| Formula | Symmetry | Functional | Remark | Result | lab value |
|---|---|---|---|---|---|
| CaHoV2O6 | Pc | HSE06 | 4f moments left out | maximum local magnetic moment 1.47 Bohr magnetons; μ_0M_s 0.00 T; magnetic energy difference ΔE = E_other − EFM (lowest-energy other order) -3 meV per magnetic atom | - |
| Ca2TiWO6 | P2_1/c | r2SCAN+U | - | maximum local magnetic moment 0.85 Bohr magnetons; μ_0M_s 0.00 T; magnetic energy difference ΔE = E_other − EFM (lowest-energy other order) -14 meV per magnetic atom | - |
| Mn2TiSe4 | Cm | r2SCAN | - | maximum local magnetic moment 4.21 Bohr magnetons; μ_0M_s 0.00 T; magnitude of the spin polarization at the Fermi level 71 %; magnetic energy difference ΔE = E_other − EFM (lowest-energy other order) -69 meV per magnetic atom | - |
| Li2CrF6 | P2_1/c | r2SCAN+U | the magnetic order is undecided | maximum local magnetic moment 1.64 Bohr magnetons; μ_0M_s 0.254 T; magnetic energy difference ΔE = E_other − EFM (lowest-energy other order) 1 meV per magnetic atom | - |
| Cu2MnSn | Fm-3m | r2SCAN | - | maximum local magnetic moment 3.98 Bohr magnetons; μ_0M_s 0.81 T; magnitude of the spin polarization at the Fermi level 21 %; magnetic energy difference ΔE = E_other − EFM (lowest-energy other order) 102 meV per magnetic atom | ordered moment 4.1 μB (Heusler, for Mn), saturation moment per atom 1.03 μB (Heusler, 0 K) |
| Y2CuGe4O12 | P-1 | r2SCAN+U | the magnetic order is undecided | maximum local magnetic moment 0.74 Bohr magnetons; μ_0M_s 0.05 T; magnetic energy difference ΔE = E_other − EFM (lowest-energy other order) 0.0 meV per magnetic atom | - |
| KMn3O6 | C2/c | r2SCAN+U | the magnetic order is undecided | maximum local magnetic moment 3.34 Bohr magnetons; μ_0M_s 0.822 T; magnetic energy difference ΔE = E_other − EFM (lowest-energy other order) 0.0 meV per magnetic atom | - |
| Fe5Ge2 | R-3m | r2SCAN | - | maximum local magnetic moment 2.83 Bohr magnetons; μ_0M_s 1.66 T; magnitude of the spin polarization at the Fermi level 13 %; magnetic energy difference ΔE = E_other − EFM (lowest-energy other order) 94 meV per magnetic atom | - |
| CoTi2O5 | Cmcm | r2SCAN+U | - | maximum local magnetic moment 2.54 Bohr magnetons; μ_0M_s 0.00 T; magnetic energy difference ΔE = E_other − EFM (lowest-energy other order) -12 meV per magnetic atom | - |
| Y12Ni6Pb | Im-3 | r2SCAN | - | maximum local magnetic moment 0.09 Bohr magnetons; μ_0M_s 0.05 T; magnitude of the spin polarization at the Fermi level 15 % | - |
| FeRh2Cd | P4/mmm | r2SCAN | - | maximum local magnetic moment 3.42 Bohr magnetons; μ_0M_s 0.91 T; magnitude of the spin polarization at the Fermi level 26 %; magnetic energy difference ΔE = E_other − EFM (lowest-energy other order) 85 meV per magnetic atom | - |
| LiMnIrH6 | F-43m | r2SCAN | - | maximum local magnetic moment 4.25 Bohr magnetons; μ_0M_s 0.00 T; magnetic energy difference ΔE = E_other − EFM (lowest-energy other order) -33 meV per magnetic atom | - |
| Mn2TiO6 | P-31m | r2SCAN+U | - | maximum local magnetic moment 2.53 Bohr magnetons; μ_0M_s 0.00 T; magnetic energy difference ΔE = E_other − EFM (lowest-energy other order) -6 meV per magnetic atom | - |
| Ti4AlSb2 | I4/mcm | r2SCAN | the magnetic order is undecided | maximum local magnetic moment 0.71 Bohr magnetons; μ_0M_s 0.32 T; magnitude of the spin polarization at the Fermi level 24 %; magnetic energy difference ΔE = E_other − EFM (lowest-energy other order) 3 meV per magnetic atom | - |
| LiNiSnO4 | Imma | r2SCAN+U | - | maximum local magnetic moment 1.02 Bohr magnetons; μ_0M_s 0.15 T; magnetic energy difference ΔE = E_other − EFM (lowest-energy other order) 4 meV per magnetic atom | - |
| Ba4Ir3O10 | Cmce | r2SCAN | the magnetic order is undecided | maximum local magnetic moment 0.21 Bohr magnetons; μ_0M_s 0.05 T; magnitude of the spin polarization at the Fermi level 97 %; magnetic energy difference ΔE = E_other − EFM (lowest-energy other order) 0.0 meV per magnetic atom | - |
| TcNi | P4/mmm | r2SCAN | - | maximum local magnetic moment 0.45 Bohr magnetons; μ_0M_s 0.26 T; magnitude of the spin polarization at the Fermi level 39 %; magnetic energy difference ΔE = E_other − EFM (lowest-energy other order) 13 meV per magnetic atom | - |
| Fe4AlGe | P3m1 | r2SCAN | - | maximum local magnetic moment 2.81 Bohr magnetons; μ_0M_s 1.50 T; magnitude of the spin polarization at the Fermi level 57 %; magnetic energy difference ΔE = E_other − EFM (lowest-energy other order) 29 meV per magnetic atom | - |
| layered Li2MnO3 | C2/m | r2SCAN+U | the magnetic order is undecided | maximum local magnetic moment 2.61 Bohr magnetons; μ_0M_s 0.00 T; magnetic energy difference ΔE = E_other − EFM (lowest-energy other order) 0.0 meV per magnetic atom | ordered moment 2.296 μB (single crystal, for Mn, 10 K, single-crystal neutron diffraction) |
| NiAlW2O8 | P2 | r2SCAN+U | - | maximum local magnetic moment 1.70 Bohr magnetons; μ_0M_s 0.09 T; magnetic energy difference ΔE = E_other − EFM (lowest-energy other order) 1 meV per magnetic atom | - |
| MnPd6Zn5 | Cmmm | r2SCAN | - | maximum local magnetic moment 4.13 Bohr magnetons; μ_0M_s 0.00 T; magnitude of the spin polarization at the Fermi level 0.00 %; magnetic energy difference ΔE = E_other − EFM (lowest-energy other order) -35 meV per magnetic atom | - |
| HoMnSn2 | Pbam | r2SCAN | 4f moments left out; the magnetic order is undecided | maximum local magnetic moment 3.91 Bohr magnetons; μ_0M_s 0.47 T; magnitude of the spin polarization at the Fermi level 14 %; magnetic energy difference ΔE = E_other − EFM (lowest-energy other order) 3 meV per magnetic atom | - |
| Mn23B6 | Fm-3m | r2SCAN | the magnetic order is undecided | maximum local magnetic moment 3.58 Bohr magnetons; μ_0M_s 0.24 T; magnitude of the spin polarization at the Fermi level 35 % | - |
| Magnéli phase V5O9 | P-1 | r2SCAN+U+rVV10 | - | maximum local magnetic moment 1.40 Bohr magnetons; μ_0M_s 0.58 T; magnitude of the spin polarization at the Fermi level 100 %; magnetic energy difference ΔE = E_other − EFM (lowest-energy other order) 11 meV per magnetic atom | - |
| CaNdNiO4 | I4mm | r2SCAN | 4f moments left out | maximum local magnetic moment 0.93 Bohr magnetons; μ_0M_s 0.00 T; magnitude of the spin polarization at the Fermi level 0.00 %; magnetic energy difference ΔE = E_other − EFM (lowest-energy other order) -5 meV per magnetic atom | - |
| MnFe3Co4 | Im-3m | r2SCAN | - | maximum local magnetic moment 3.30 Bohr magnetons; μ_0M_s 2.39 T; magnitude of the spin polarization at the Fermi level 63 %; magnetic energy difference ΔE = E_other − EFM (lowest-energy other order) 198 meV per magnetic atom | - |
| PtCrO4 | Cmmm | r2SCAN+U | - | maximum local magnetic moment 2.12 Bohr magnetons; μ_0M_s 0.38 T; magnitude of the spin polarization at the Fermi level 93 %; magnetic energy difference ΔE = E_other − EFM (lowest-energy other order) 22 meV per magnetic atom | - |
| La4MgMo2O12 | P-1 | r2SCAN+U | - | maximum local magnetic moment 0.50 Bohr magnetons; μ_0M_s 0.00 T; magnetic energy difference ΔE = E_other − EFM (lowest-energy other order) -2 meV per magnetic atom | - |
| Gd3CuO6 | R-3 | r2SCAN+U+rVV10 | the magnetic order is undecided | maximum local magnetic moment 6.82 Bohr magnetons; μ_0M_s 1.61 T; magnetic energy difference ΔE = E_other − EFM (lowest-energy other order) -13 meV per magnetic atom | - |
| NbVO4 | Pbcn | HSE06 | - | maximum local magnetic moment 1.50 Bohr magnetons; μ_0M_s 0.18 T; magnetic energy difference ΔE = E_other − EFM (lowest-energy other order) -8 meV per magnetic atom | - |
| 6H-BaFeO3 | - | r2SCAN+U | the magnetic order is undecided | maximum local magnetic moment 3.80 Bohr magnetons; μ_0M_s 0.00 T; magnitude of the spin polarization at the Fermi level 0.00 %; magnetic energy difference ΔE = E_other − EFM (lowest-energy other order) -7 meV per magnetic atom | BaFeO3 (cubic perovskite, Pm-3m): saturation moment per atom 0.7 μB (powder, in a saturating field, magnetisation) |
| SrLaMnTaO6 | Pc | r2SCAN+U | - | maximum local magnetic moment 4.22 Bohr magnetons; μ_0M_s 0.00 T; magnetic energy difference ΔE = E_other − EFM (lowest-energy other order) -5 meV per magnetic atom | - |